## tetragonal zirconium oxide, +3.6% strain applied along the [110] axis
PBEsol results
mean atomic volume: 11.4 Å³/atom
measured: unstrained ZrO2 (P42/nmc): volume 11.16 Å³/atom (diffraction)

## intermetallic Co3Ir (P4/mmm, no. 123), at the lattice parameters of Co3Cu
PBE results
average DOS within approximately ±0.2 eV of the Fermi level: 1.286 states/eV per atom
average band velocity magnitude at E_F: 3.105 10⁵ m/s
spin polarization near the Fermi level: -18.81 %
max. atomic spin moment m_s: 1.638 μB

## PbCdSSe (Pmm2, no. 25), at the lattice parameters of PbMgSSe
PBE results
average DOS within approximately ±0.2 eV of the Fermi level: 0.074 states/eV per atom

## BaSrTi2O6 (P4/mmm), on the lattice of BaSrZr2O6
LAK results
calculated smallest direct gap: 2.022 eV
measured: BaSrTi2O6 (alloy, Pm-3m): smallest direct gap 3.96 eV (film, optical transmittance)

## Ba2LaTaO6 (barium lanthanum tantalum oxide) (C2/m, no. 12)
PBEsol results
remark: doubtful
hole effective mass m_h* harmonically averaged over directions: 1.555 m0

## ordered Sn1.5Ge1.5N4 (C2, no. 5), under uniaxial strain of +1% in the [100] direction, other dimensions fixed
HSE06@PBE results
calculated energy band gap: 1.76 eV

## SrNiMn2O6 (strontium nickel manganese oxide) (C2/m, no. 12)
r2SCAN results
magnetic moment per atom: 0.80 μ_B/atom

## YbTiWO6 (ytterbium titanium tungsten oxide) (P4mm, no. 99), at the lattice parameters of YbHfWO6
r2SCAN results
average DOS within approximately ±0.2 eV of the Fermi level: 0.626 states/eV per atom

## HfNbTi2O8 (Pmmm), +2% biaxial strain in the (100) plane, other dimensions held
PBE results
magnetic moment per atom: 0.03 μ_B/atom

## ordered ZnS0.5Se0.5 (P3m1, no. 156)
PBE results
hole effective mass m_h* harmonically averaged over directions: 0.357 m0

## ordered Sn0.25Ge0.625Si0.125 (I-42m, no. 121), +2% biaxial strain parallel to (001)
PBEsol results
ε_zz (z normal to the (001) plane): -1.721 %

## intermetallic MoGa4 (Immm, no. 71), at a pressure of 2 GPa
PBEsol results
cell length a: 3.821 Å
b-axis length: 5.880 Å
cell length c: 7.372 Å
D_calc: 7.516 g/cm³
average distance from each atom to its closest neighbor: 2.429 Å
smallest first-neighbour distance of molybdenum: 2.801 Å